First-principles data

Compound	Symmetry	Case	Method	Remark	Result	measured
TaMo3Se8	P-6m2, hexagonal	-	GFN1-xTB (tight binding)	without LO-TO splitting	highest-frequency Γ mode without LO–TO splitting 292 cm⁻¹	-
CsPbCl2Br perovskite	P4/mmm, tetragonal	uniaxially strained by -1% along [100]	DFT (PBEsol)	-	volume per atom 37.0 Å3/atom	-
MgCd3Zn2S6	P3m1, trigonal	uniaxially strained by -1.5% along [1-100]	DFT (PBE)	-	volume per atom 23.3 Å3/atom	-
NbNi3	I4/mmm	on the lattice of VNi3	WC	-	total magnetic moment per atom 0.00 μ_B/atom	-
CePd2Ga2	P4/nmm, tetragonal	-	r2SCAN meta-GGA	-	spin polarisation of the electronic states near the Fermi level 54.49 %; largest on-site spin moment 0.696 Bohr magnetons	-
GeSi7	Pmm2, orthorhombic	+4.5% [100]/[010] shear strain	Tersoff (force field)	-	strain energy per atom 4.567 meV atom⁻¹; shearing stress 1.595 GPa	-
In3GaO6	R32, rhombohedral	-	PBE+D3(BJ)	doubtful	mh* (harmonic average over directions) 1.651 m_0	-
CdSnO3	R32, rhombohedral	uniaxially strained by +2.25% along [1-100]	r²SCAN+D3(BJ)	doubtful	mh* (harmonic average over directions) 1.642 m_0	-
Na3AuO2	R-3c, rhombohedral	-	DFT (PBE)	-	conduction-band effective mass 0.96 m_0	-
cadmoselite (CdSe)	-	+1.5% biaxial strain in (0001), no Poisson relaxation	vdW-DF-C09	-	strain energy per atom 4.877 meV atom⁻¹; average of the two in-plane principal stresses (tension taken as positive) 1.714 GPa	-
MgZnO2	P-4m2, tetragonal	+1.5% [100]/[001] shear strain	GW (G0W0 from PBE)	-	computed energy gap 3.58 eV	MgZnO2 (alloy, P63mc): band gap = 4.5 eV (film)
K2Ge2Cl3Br3	P-4m2, tetragonal	-	SevenNet-l3i5 (machine-learned potential)	-	E_f -1.21 eV per atom	-
SnSiO4	Pmn21, orthorhombic	+1.5% biaxial strain in (100), no Poisson relaxation	DFT-LDA	-	strain energy per atom 6.781 meV atom⁻¹; average of the two in-plane principal stresses (tension taken as positive) 7.048 GPa	-
La2NiZnO6	R-3	-	DFT (PBEsol)	doubtful	direction-averaged optical dielectric constant 10.09; mean long-wavelength refractive index 3.177	-
NaLaRu2O6	P4/mmm, tetragonal	-	DFT (PBEsol)	-	lattice parameter along the a axis 3.924 Å; c-axis length 7.623 Å; density 6.509 g/cm³; ⟨dNN⟩ 2.079 Å	-
PbAl2SnO6	R32	-	r2SCAN meta-GGA	-	computed energy gap 0.26 eV	-
Li2TaVO6	R3, rhombohedral	constrained to the Li2TaNbO6 lattice	HSE06+D3(BJ)	-	computed energy gap 3.86 eV	-
BeZn3Te4	Cm, monoclinic	+3% strain along [001], no Poisson relaxation	DFT (PBE)	-	⟨dNN⟩ 2.581 Å; d_min(Zn–first shell) 2.668 Å; longest Zn–X distance (X = first-shell neighbor) 2.726 Å	-
hexagonal K3Bi	P63/mmc, hexagonal	-	DFT (PBE)	doubtful: the gap is so narrow that the bands may be crossed or inverted	computed energy gap 0.04 eV	-
LiLaGeP2	Pmmm	-	DFT (PBE)	-	E_f -0.75 eV per atom	-
orthorhombic tridymite (SiO2)	C2221, orthorhombic	-	HSE06@PBE	-	computed minimum direct band gap 7.446 eV	SiO2 (P42/mnm): optical gap = 8.75 eV (single crystal, 290 K, optical absorption threshold)
Hf2TiN3	P-3m1, trigonal	-	DFT (PBEsol)	-	near-Fermi-level density of states (DOS, window half-width ≈ 0.2 eV) 0.335 states/eV per atom	-
Li2Zn	R3m	-	DFT (PBE)	doubtful	volume per atom 16.5 Å3/atom	-
ZnGeTi2O6	R3, rhombohedral	(0001) biaxial strain, ε = -2%	DFT (PBE)	-	volume per atom 11.3 Å3/atom	-